Calculated properties

With HSE06, we obtain for K2SrI2Cl2 [I4/mmm] a computed least direct gap of 4.76 eV, a computed band gap with spin-orbit coupling of 4.43 eV and a computed least direct gap with spin-orbit coupling of 4.43 eV.
Calculations on tetragonal MgHgTe2 [I-42d] with GW (G₀W₀@r2SCAN) yield a computed least direct gap of 1.92 eV, a quasiparticle weight at valence top of 0.77, a quasiparticle weight at conduction bottom of 0.79, a computed band gap with spin-orbit coupling of 1.68 eV and a computed least direct gap with spin-orbit coupling of 1.68 eV.
Calculations on monoclinic K3ScF6 [P21/c] with HSE06 yield a computed least direct gap of 9.09 eV and a computed band gap with spin-orbit coupling of 9.00 eV.
With HSE06, we obtain for monoclinic CuGaTeSe [Cc] a computed least direct gap of 1.36 eV, a computed band gap with spin-orbit coupling of 1.22 eV and a computed least direct gap with spin-orbit coupling of 1.22 eV. In experiments on CuGaTeSe (I-42d), the band gap is 1.4 eV (film, optical transmittance and reflectance).